| crystal | space group | system | functional | result | expt. |
|---|---|---|---|---|---|
| CdZn3Te4 | Pm | - | DFT (PBEsol) | calculated direct gap Eg,dir 0.955 eV | - |
| ordered Ba0.5Sr0.5FI | #166 | - | PET-MAD-S 1.6+D3(BJ) (machine-learned potential) | enthalpy of formation -3.0 eV atom⁻¹ | - |
| FePdPt2 | #47 | +2.25% shear strain between [010] and [100] | EAM (force field) | E(ε) − E(0) 2.200 meV per atom; shear stress component 2.258 GPa | - |
| Mo5W3 | Im-3m | - | WC | calculated electronic band gap 0.0 eV | - |
| Au3PdSn4 | P2/m | - | DFT (PBE) | enthalpy of formation -0.3 eV atom⁻¹ | - |
| In6Se5S | - | sheet, +2% uniaxial strain along a shortest lattice vector | HSE06 hybrid DFT | calculated electronic band gap 2.2 eV | - |
| Ba4Zr3SnO12 | #123 | - | PBE0 | calculated electronic band gap 5.1 eV | - |
| Pd8PI | #81 | - | DFT (PBE) | density of states N(E) averaged over approximately EF ± 0.2 eV 0.481 states/eV per atom | - |
| InVN2Cl2 | #8 | -1% biaxial strain in the (100) plane | PBE+D3(BJ) | calculated direct gap Eg,dir 1.543 eV | - |
| zincblende ZnS | - | - | PET-OMAD-S (machine-learned potential) | mean atomic volume 19 Å³/atom | volume 19.09 Å³/atom (diffraction) |
| KLaHf2O6 | Amm2 | - | DFT (PBE) | calculated electronic band gap 3.7 eV | - |
| Cs2AgSbCl6 | P4/mmm | P4/mmm order with 33% unlike pairs | PET-MAD-S 1.6+D3(BJ) (machine-learned potential) | energy relative to the ordered Fm-3m structure 45.56 meV per atom | - |